Calculated properties

AM05 predicts that antifluorite dimagnesium stannide (on the lattice of Mg2Pb) has a longitudinal speed of sound in a polycrystal of 4.452 km/s, a transverse speed of sound in a polycrystal of 2.679 km/s and an elastic Debye temperature of 293.8 K. When unstrained Mg2Sn (Fm-3m) is measured, the Debye temperature is 240 K.
r²SCAN gives wurtzite gallium(III) arsenide [P6_3mc, hexagonal] a longitudinal speed of sound in a polycrystal of 5.059 km/s, a transverse speed of sound in a polycrystal of 2.976 km/s and an elastic Debye temperature of 346.5 K. Experimentally, GaAs (F-43m) has a longitudinal speed of sound of 5.12 km/s and a transverse speed of sound of 3.35 km/s (single crystal, 300 K, piezoelectrically active shear mode). Experimentally, GaAs (zinc blende, F-43m) has a Debye temperature of 348 K (from elastic constants).
PET-OMat-S (machine-learned potential) predicts that MoCoSi [F-43m, cubic] has a longitudinal speed of sound in a polycrystal of 6.102 km/s, a transverse speed of sound in a polycrystal of 3.050 km/s and an elastic Debye temperature of 420.5 K.
PW91 gives rock-salt tin(II) selenide a longitudinal speed of sound in a polycrystal of 3.908 km/s, a transverse speed of sound in a polycrystal of 2.241 km/s and an elastic Debye temperature of 242.7 K. In experiments on SnSe (Pnma), the transverse speed of sound is 1250 m/s (ultrasonic pulse echo). In experiments on SnSe (orthorhombic, Pnma), the Debye temperature is 210 K (80 K). In experiments on SnSe (α, Pnma), the longitudinal speed of sound is 2717 m/s.
SevenNet-0 (machine-learned potential) gives LaScFe4 [F-43m, cubic] a longitudinal speed of sound in a polycrystal of 3.940 km/s, a transverse speed of sound in a polycrystal of 1.607 km/s and an elastic Debye temperature of 214.3 K.
RPBE gives HfN [F-43m] a longitudinal speed of sound in a polycrystal of 5.336 km/s, a transverse speed of sound in a polycrystal of 2.812 km/s and an elastic Debye temperature of 378.9 K. Experiment gives HfN (B1, Fm-3m) a Debye temperature of 421 K (calorimetric, computed per mole of metal atoms only, low-temperature specific heat).
GGA-PBEsol predicts that zirconium silicon selenide (ZrSiSe) [P4/nmm, tetragonal] (remark: doubtful) has a longitudinal speed of sound in a polycrystal of 6.171 km/s, a transverse speed of sound in a polycrystal of 3.692 km/s and an elastic Debye temperature of 464.3 K.
PET-MAD-S 1.6 (machine-learned potential) gives vacancy-ordered double perovskite cesium hexachlorostannate(IV) a longitudinal speed of sound in a polycrystal of 2.453 km/s, a transverse speed of sound in a polycrystal of 1.421 km/s and an elastic Debye temperature of 148.0 K.
PET-MAD-S 1.6 (machine-learned potential) gives GaSb [F-43m] (on the lattice of InSb) a longitudinal speed of sound in a polycrystal of 3.568 km/s, a transverse speed of sound in a polycrystal of 2.359 km/s and an elastic Debye temperature of 235.1 K. When unstrained GaSb (cubic, F-43m) is measured, the Debye temperature is 269 K (300 K).
GGA-PBEsol predicts that cubic germanium monoselenide has a longitudinal speed of sound in a polycrystal of 4.788 km/s, a transverse speed of sound in a polycrystal of 2.927 km/s and an elastic Debye temperature of 346.4 K.
PET-OMat-S (machine-learned potential) gives Ru2FeV [Fm-3m, cubic] (on the lattice of Ru2FeSn) a longitudinal speed of sound in a polycrystal of 5.467 km/s, a transverse speed of sound in a polycrystal of 2.843 km/s and an elastic Debye temperature of 383.2 K.
SevenNet-0 (machine-learned potential) predicts that cobalt monoaluminide (CoAl) [Pm-3m, cubic] (on the lattice of RuAl) has a longitudinal speed of sound in a polycrystal of 4.671 km/s, a transverse speed of sound in a polycrystal of 2.580 km/s and an elastic Debye temperature of 358.6 K. When unstrained CoAl (Pm-3m) is measured, the Debye temperature is 630 K (calorimetric, adiabatic low-temperature calorimetry).
PET-OMAD-S (machine-learned potential) predicts that HfW3C4 [P-43m, cubic] has a longitudinal speed of sound in a polycrystal of 4.892 km/s, a transverse speed of sound in a polycrystal of 1.665 km/s and an elastic Debye temperature of 238.1 K.
PET-OMat-S (machine-learned potential) predicts that L12 La3In [Pm-3m] has a longitudinal speed of sound in a polycrystal of 2.924 km/s, a transverse speed of sound in a polycrystal of 1.527 km/s and an elastic Debye temperature of 159.1 K.
PET-MAD-S 1.6 (machine-learned potential) predicts that L12 ScPd3 [Pm-3m] (on the lattice of LuPd3) has a longitudinal speed of sound in a polycrystal of 4.219 km/s, a transverse speed of sound in a polycrystal of 2.256 km/s and an elastic Debye temperature of 293.9 K.
SevenNet-0 (machine-learned potential) gives aluminium (Al) a longitudinal speed of sound in a polycrystal of 6.366 km/s, a transverse speed of sound in a polycrystal of 2.857 km/s and an elastic Debye temperature of 377.2 K. In the lab, Al (Fm-3m) shows a longitudinal speed of sound of 6300 m/s (293 K), a transverse speed of sound of 3111 m/s (isotropic, derived from tabulated elastic moduli) and a Debye temperature of 428 K (referred to 0 K).
PET-OMat-S+D3(BJ) (machine-learned potential) gives VRuSb [F-43m, cubic] (on the lattice of NbRuSb) a longitudinal speed of sound in a polycrystal of 4.184 km/s, a transverse speed of sound in a polycrystal of 2.116 km/s and an elastic Debye temperature of 263.6 K.
PET-OMAD-S (machine-learned potential) gives cubic double perovskite Ba2YBiO6 a longitudinal speed of sound in a polycrystal of 5.505 km/s, a transverse speed of sound in a polycrystal of 3.129 km/s and an elastic Debye temperature of 413.2 K.
GFN1-xTB (tight binding) gives GeSi4C5 [Cm, monoclinic] a longitudinal speed of sound in a polycrystal of 10.24 km/s, a transverse speed of sound in a polycrystal of 6.089 km/s and an elastic Debye temperature of 890.2 K.
MACE-MPA-0 (machine-learned potential) gives Ca6BiSiN2 [Fm-3m, cubic] a longitudinal speed of sound in a polycrystal of 5.072 km/s, a transverse speed of sound in a polycrystal of 3.071 km/s and an elastic Debye temperature of 351.7 K.
PET-MAD-S 1.6 (machine-learned potential) gives La3Pb [Pm-3m, cubic] a longitudinal speed of sound in a polycrystal of 2.734 km/s, a transverse speed of sound in a polycrystal of 1.171 km/s and an elastic Debye temperature of 122.2 K.
MACE-MPA-0 (machine-learned potential) predicts that B2 YZn has a longitudinal speed of sound in a polycrystal of 4.191 km/s, a transverse speed of sound in a polycrystal of 2.360 km/s and an elastic Debye temperature of 275.4 K. Measurements on it find a Debye temperature of 306.8 K (single crystal, from elastic constants, single-crystal elastic constants).
PET-OMat-S (machine-learned potential) gives HfAl2 [Fd-3m] a longitudinal speed of sound in a polycrystal of 5.588 km/s, a transverse speed of sound in a polycrystal of 3.370 km/s and an elastic Debye temperature of 428.6 K.
GGA-PBE gives rock-salt InN [Fm-3m] a longitudinal speed of sound in a polycrystal of 5.909 km/s, a transverse speed of sound in a polycrystal of 3.408 km/s and an elastic Debye temperature of 478.5 K. Measurements on InN (P63mc) find a Debye temperature of 660 K (calorimetric, fit over narrow temperature range, heat capacity Debye fit).